Simulation summary

crystal & symmetry & system & method & remark & highest phonon wavenumber at q = 0 (without LO–TO splitting) [cm⁻¹] & experiment \\
\hline
NbRh & P4/mmm & - & PBEsol & without LO-TO splitting & 222 & - \\
TiGe & P4/mmm, tetragonal & - & LDA & without LO-TO splitting & 291 & - \\
SrRuZnH$_{6}$ & R3m, rhombohedral & - & PBEsol & without LO-TO splitting & 1908 & - \\
RhSbSe & P2$_{1}$3, cubic & external pressure of 10 GPa & HSE12s & without LO-TO splitting & 290 & - \\
Hg$_{3}$MgSe$_{2}$Te$_{2}$ & R3m, rhombohedral & - & PBEsol & without LO-TO splitting & 241 & - \\
Ru$_{2}$MnGa & Fm$\bar{3}$m, cubic & in the unit cell of Co$_{2}$MnGa & r2SCAN & without LO-TO splitting & 325 & - \\
Hf$_{4}$InSnN$_{2}$ & P$\bar{6}$m2, hexagonal & - & PET-OMat-S (machine-learned potential) & without LO-TO splitting & 502 & - \\
Ce2Ru2Zn & Immm & on the lattice of La2Ru2Zn & PBEsol & without LO-TO splitting & 231 & - \\
MgHgGe$_{2}$As$_{4}$ & I$\bar{4}$, tetragonal & -2.4% axial strain in the [001] direction & r2SCAN & without LO-TO splitting & 298 & - \\
orthorhombic iron disulfide & - & external pressure of 4 GPa & PBEsol & without LO-TO splitting & 497 & FeS2 (Pnnm) at ambient pressure: highest zone-centre phonon = 455 cm⁻¹ (Raman scattering) \\
In$_{3}$GaAlN$_{5}$ & Cm, monoclinic & - & PET-OMat-S+D3(BJ) (machine-learned potential) & without LO-TO splitting & 688 & - \\
ZnAl$_{2}$SnO$_{6}$ & R3, rhombohedral & - & r2SCAN+D3(BJ)-ATM & without LO-TO splitting & 713 & - \\